| Formula | Space group | Case | Functional | Remark | Volume per atom [Å³/atom] | expt. |
|---|---|---|---|---|---|---|
| Hf2TiRu | P4/mmm | - | MACE-MPA-0 (machine-learned potential) | - | 18 | - |
| ScPt2Cd | P4/mmm | - | r²SCAN | - | 17 | - |
| Sb2TeSe2 | C2/m | - | r²SCAN+D3(BJ) | - | 29 | Sb2TeSe2 (R3m): volume 28.79 Å³/atom (diffraction) |
| C28H12F4N4O2S2 | P-1 | at 3 GPa | r²SCAN+D3(BJ) | doubtful: the cell isn't fully relaxed | 10 | C28H12F4N4O2S2 (P-1) at ambient pressure: volume 11.58 Å³/atom (298 K, diffraction) |
| ZrCoGe | Pnma | +0.5% biaxial strain in the (001) plane | PBEsol | - | 15 | - |
| LuI3 | P6_3/m | - | rev-vdW-DF2 | - | 41 | - |
| CsVCl3 | P63/mmc | - | MACE-MPA-0 (machine-learned potential) | - | 28 | volume 26.79 Å³/atom (diffraction) |
| Rh7Tl | Fm-3m | - | PBEsol | - | 14 | - |
| Zr2SOH2Br2 | Pm | - | LDA | - | 16 | - |
| Mg2ScWO6 | R3 | - | r²SCAN | - | 11 | - |
| Si | C2/m | +1.2% biaxial strain in the (010) plane | r²SCAN | - | 21 | unstrained Si (Fd-3m): volume 20.02 Å³/atom (diffraction) |
| K2WF6 | P-62m | - | r²SCAN | - | 13 | - |